DFT results

[r2SCAN+D3(BJ)] NaMg2AlS4 (I-42m), -1.2% biaxial strain in the (100) plane (remark: without LO-TO splitting): highest phonon wavenumber at q = 0 (without LO–TO splitting) = 457 cm-1
[GGA-PBEsol] Si7C (Pm) (remark: without LO-TO splitting): highest phonon wavenumber at q = 0 (without LO–TO splitting) = 704 cm-1
[EAM (force field)] TiTa2Mo6 (P-31m) (remark: without LO-TO splitting): highest phonon wavenumber at q = 0 (without LO–TO splitting) = 273 cm-1
[GGA-PBEsol] Pb2Fe2OS2F2 (I4/mmm), (001) in-plane biaxial strain of -3% (remark: without LO-TO splitting): highest phonon wavenumber at q = 0 (without LO–TO splitting) = 627 cm-1
[r2SCAN+D3(BJ)] ilmenite-type MgGeO3 (remark: without LO-TO splitting): highest phonon wavenumber at q = 0 (without LO–TO splitting) = 723 cm-1; vs experiment: highest zone-centre phonon 719 cm⁻¹ (powder, 293 K, Raman spectroscopy)
[SevenNet-0 (machine-learned potential)] Rb2K3NaO2Te (Pmm2) (remark: without LO-TO splitting): highest phonon wavenumber at q = 0 (without LO–TO splitting) = 355 cm-1
[r²SCAN] tetragonal TaNi3, (001) in-plane biaxial strain of -3.6% (remark: without LO-TO splitting): highest phonon wavenumber at q = 0 (without LO–TO splitting) = 290 cm-1
[GGA-PBEsol] Co3Si (P63/mmc), +2.4% axial strain in the [0001] direction (remark: without LO-TO splitting): highest phonon wavenumber at q = 0 (without LO–TO splitting) = 359 cm-1